Calculated properties

crystal, space group, system, functional, result, observed
rocksaline MgMoN2, -, (11-20) plane strained biaxially by +1.6%, r²SCAN, average volume per atom 9.9 A^3/atom, "unstrained MgMoN2 (P63/mmc): volume = 9.68 Å³/atom (298 K, diffraction)"
NiAs-type MgSe, -, -, HSE, calculated VBM–CBM gap 3.36 eV, "MgSe (zinc blende, F-43m): band gap = 4.05 eV (300 K)"
CsSrTlCl6, P312, -, HSE, calculated minimum direct energy gap 3.860 eV, -
pyrochlore Sc2Si2O7, -, (111) plane strained biaxially by -1%, MACE-MPA-0 (machine-learned potential), average volume per atom 9.3 A^3/atom, unstrained Sc2Si2O7 (C2/m): volume = 11.47 Å³/atom (diffraction)
Ir3Mg, Cmmm, -, HSE, mean density of states in a window of roughly ±0.2 eV centred on E_F 0.554 states/eV per atom; mean Fermi speed 6.318 10⁵ m/s; Voigt–Reuss–Hill shear modulus 149.9 GPa; Hill-averaged Young's modulus 381.3 GPa; Hill-averaged Poisson ratio 0.272; isotropic aggregate V_P 5.223 km s⁻¹, -
In6GaSb2As5, R3m, -, r²SCAN, calculated VBM–CBM gap 0.00 eV, -
CdHg5S4Te2, P3m1, -, GGA-PBEsol, formation energy per atom -0.22 eV atom⁻¹, -
L12 ZrPt3, Pm-3m, -, r²SCAN, lowest optical-branch frequency at the BZ center (negative for an imaginary mode) 112.1 cm^-1, -